Formula & Symmetry & Case & measured & Method & Remark & Result \\
\hline
Sn$_{2}$TaS$_{6}$ & R-3, rhombohedral & - & - & r2SCAN+rVV10 & - & mass density 4.969 g/cm3; average nearest-neighbor distance 2.497 angstrom; unit-cell parameter a 6.344 angstrom; lattice parameter c 17.57 angstrom; average nearest-neighbor distance at the 6-coordinate Ta site 2.470 angstrom \\
Zn$_{2}$Pt$_{2}$La & I4/mmm, tetragonal & - & - & vdW-DF2 & - & DOS within ~0.2 eV of E$_{F}$ 0.459 states/eV per atom; G$_{H}$ 22.46 GPa; Young's modulus E in the Hill approximation 62.17 GPa; C$_{11}$ 117.8 GPa; C$_{12}$ 63.93 GPa; C$_{13}$ 80.55 GPa \\
PbNb6S16 & Amm2 & - & - & optB86b-vdW & - & DOS within ~0.4 eV of E$_{F}$ 0.361 states/eV per atom \\
C$_{2}$N$_{2}$Se & Cmce, orthorhombic & 4 GPa & C2N2Se (Pbca) at ambient pressure: volume 20.38 Å³/atom (diffraction) & SCAN+rVV10 & - & mean atomic volume 16 A^3/atom \\
ordered SrPdSi$_{0.5}$Ge$_{2.5}$ & Amm2, orthorhombic & - & - & DFT-PBEsol & - & mean atomic volume 20 A^3/atom \\
N & Cmcm & - & N2 (Pa-3): optical gap 8.5 eV (film, 6 K, VUV absorption) & DFT-r2SCAN & - & computed band gap 7.9 eV \\
Sc5Sb & Cmmm & - & - & DFT-PBEsol & - & mean atomic volume 22 A^3/atom \\
IrCoRhV & Pmmm, orthorhombic & - & - & DFT-r2SCAN & doubtful: it includes the strain energy of another functional's geometry & enthalpy of formation -0.3 eV per atom \\
Al$_{8}$Ir & I4/mmm, tetragonal & (110)-plane biaxial strain: -0.75% & - & DFT-HSE06 & - & mean atomic volume 15 A^3/atom \\
GaAlFeTa$_{6}$ & P-6, hexagonal & - & - & PBEsol+DMFT & - & maximum long-time d-shell magnetic moment in the paramagnetic phase 0.106 μB; maximum instantaneous local moment of a d shell 1.726 μB; quasiparticle mass enhancement 1.048 \\
C$_{9}$H$_{11}$NO$_{3}$ & P1, triclinic & 1 GPa & C9H11NO3 (P1) at ambient pressure: volume 9.32 Å³/atom (173 K, diffraction) & optB88-vdW & doubtful: it relaxed to a cell whose proportions differ from the given one's by over 8% & mean atomic volume 8 A^3/atom \\
Al$_{3}$Ni$_{2}$CoZr$_{2}$Hf & Amm2, orthorhombic & (001)-plane biaxial strain: -1% & - & SOGGA & - & DOS within ~0.2 eV of E$_{F}$ 0.680 states/eV per atom; strain-induced change in total energy 2.265 meV atom⁻¹; mean in-plane stress σ$_{∥}$ (positive = tensile) -2.291 GPa \\
Bi$_{3}$Ga$_{3}$Au$_{4}$ & P3m1, trigonal & (0001)-plane biaxial strain: +1%, cell clamped out of plane & - & DFT-r2SCAN & - & DOS within ~0.2 eV of E$_{F}$ 0.393 states/eV per atom; strain-induced change in total energy 2.404 meV atom⁻¹; mean in-plane stress σ$_{∥}$ (positive = tensile) 1.621 GPa \\
D1a Ni$_{4}$Mo & - & - & band gap 0 eV (metallic, no gap) & SCAN+rVV10 & - & computed band gap 0.0 eV \\
Ag$_{2}$Nb & Immm, orthorhombic & - & - & MACE-MPA-0 (machine-learned potential) & - & G$_{H}$ 46.88 GPa; Young's modulus E in the Hill approximation 125.4 GPa; Hill-averaged Poisson ratio 0.338; polycrystalline longitudinal sound velocity 4.434 km s⁻¹; transverse elastic wave velocity in the polycrystal 2.196 km s⁻¹; Debye temperature from elastic constants 282.2 K \\
ordered Sr$_{0.75}$Ca$_{0.25}$CdO$_{2}$ & Pm, monoclinic & - & - & DFT-r2SCAN & - & electron band mass 0.29 mₑ \\
ordered Bi$_{2}$Te$_{2}$Se$_{0.5}$S$_{0.5}$ & P2/m, monoclinic & - & - & GW (G₀W₀@r2SCAN) & - & computed band gap 0.7 eV \\
hexagonal lanthanum(III) oxide & P-3m1, trigonal & - & - & DFT-PBEsol & doubtful & m$_{h}$* (harmonic average over directions) 1.560 mₑ \\
V2Ir & I4/mmm & - & - & DFT-r2SCAN & - & DOS within ~0.2 eV of E$_{F}$ 1.122 states/eV per atom; average band velocity magnitude at E$_{F}$ 3.406 10⁵ m/s; G$_{H}$ 97.73 GPa; Young's modulus E in the Hill approximation 260.7 GPa; C$_{11}$ 375.3 GPa; C$_{12}$ 231.7 GPa \\
Ni$_{3}$CoSe$_{2}$S$_{2}$ & Cmm2, orthorhombic & - & - & DFT-r2SCAN & - & DOS within ~0.2 eV of E$_{F}$ 0.607 states/eV per atom; spin polarization near the Fermi level 47.21 %; largest on-site spin moment 1.547 μB \\
Al$_{3}$Co$_{6}$MoHf$_{2}$ & P4/mmm, tetragonal & (001)-plane biaxial strain: +3.6% & - & MACE-MPA-0 (machine-learned potential) & - & strain-induced change in total energy 10.85 meV atom⁻¹; mean in-plane stress σ$_{∥}$ (positive = tensile) 2.729 GPa \\
RbRhS2 & R3m & - & - & vdW-DF3-opt1 & - & computed band gap 1.0 eV \\
NiLi$_{6}$OF$_{6}$ & I4/mmm, tetragonal & - & - & PBE+U & - & mean atomic volume 9 A^3/atom \\
PdS$_{2}$Br$_{6}$ & P-1, triclinic & - & - & DFT-HSE06 & - & computed smallest valence-to-conduction band gap at the same k-point 2.300 eV \\